Calculated properties

- Cl2 Cs2 F2 Zn1 (space group I4/mmm): r2SCAN+rVV10 net moment 0.00 μB per atom
- Cd1 Ge1 Li2 (space group F-43m): r2SCAN net moment 0.00 μB per atom
- Co3 F5 O1 (space group P2_1/m): r2SCAN net moment 0.00 μB per atom
- Cl4 Co1 Cs2 (space group Pnma): r2SCAN+U+rVV10 net moment 0.00 μB per atom
- H6 Lu1 Na1 Os1 (space group F-43m): r2SCAN net moment 0.00 μB per atom
- Ga1 H4 K1 (space group Pnma): r2SCAN net moment 0.00 μB per atom
- Cr2 Lu1 S6 V1 (space group R-3): r2SCAN+rVV10 net moment 0.80 μB per atom
- chalcopyrite CuGaS2: r2SCANh net moment 0.00 μB per atom
- MgFe3B8O16 (space group P2): r2SCAN+U net moment 0.00 μB per atom
- La2 Pb1 S4 (space group I-42d): r2SCAN+rVV10 net moment 0.00 μB per atom
- Eu2TiTaO6 (space group P4/mmm): r2SCAN net moment 1.36 μB per atom
- Bi1 Pb1 Pd2 (space group P-6m2): r2SCAN net moment 0.00 μB per atom
- kagome Fe3Sn2 (space group R-3m): r2SCAN net moment 1.46 μB per atom [measured: net moment 1.26 μB/atom (roughly, at 5 K, by magnetometry, on a single crystal)]
- Na3Cr2Ti3O10 (space group P2/m): r2SCAN+U net moment 0.00 μB per atom
- CsCu3Se3 (space group Pm-3n): r2SCAN net moment 0.00 μB per atom
- As2 Ba1 Yb2 (space group P-3m1): r2SCAN net moment 0.00 μB per atom
- C2 K2 Pd1 (space group P-3m1): r2SCAN net moment 0.00 μB per atom
- Ga1 Hg2 Se4 Tl1 (space group P-42_1c): r2SCAN net moment 0.00 μB per atom
- Li1 Mg1 P1 (space group Fddd): LAK net moment 0.00 μB per atom
- NpGa2 (space group P4332): r2SCAN net moment 0.00 μB per atom
- Br3 Tc1 (space group C2/c): r2SCAN+rVV10 net moment 0.50 μB per atom
- Fe1 I4 Rb2 (space group P2_1): r2SCAN+U+rVV10 net moment 0.00 μB per atom
- Ar1 K2 Te1 (space group Fm-3m): r2SCAN+rVV10 net moment 0.00 μB per atom
- B2 F7 Na1 (space group P2_1): r2SCAN net moment 0.00 μB per atom